DFT results

Compound  Symmetry  Functional  Remark  Mean atomic volume [Å3/atom]  measured
Te₄O₆Cl₃F  #1  r2SCAN+D3(BJ)  -  18.9  -
NbAu5  P2/m  HISS  -  17.5  -
MnCoS₂ (manganese cobalt sulfide)  #115  r2SCAN+D3(BJ)  -  15.9  -
Cu5Zn6  Immm  r2SCAN  -  13.0  -
PtSbSe  #156  PET-OMat-S (machine-learned potential)  -  22.3  -
Y-Ag-Al compound YAg₂Al  #225  r2SCAN  -  19.7  -
KNaLi₄Ag₂I₈  #8  HSE06  -  37.9  -
HoH2O2Cl  P21/m  r2SCAN  -  11.8  volume 11.86 Å³/atom (140 K, diffraction)
Ti4NbCN4  I4/mmm  PET-OMAD-S (machine-learned potential)  -  9.7  -
U₂MoWN₈ (uranium molybdenum tungsten nitride)  #139  HSEsol  -  10.5  -
SrB₂C₂  #127  r2SCAN  -  11.9  -
Sr-Ca-Zn compound Sr₄CaZn  #123  PET-MAD-S 1.6 (machine-learned potential)  -  44.4  -
V4FeS4  I4/m  PBEsol  -  13.4  -
NbZn  P4/nmm  r2SCAN  -  16.7  -
Pd-Ti compound PdTi  #11  EAM (force field)  doubtful  16.6  PdTi (Pm-3m): volume 16.08 Å³/atom (diffraction)
Zr4Ta2NiGe2  Amm2  r2SCAN  -  18.5  -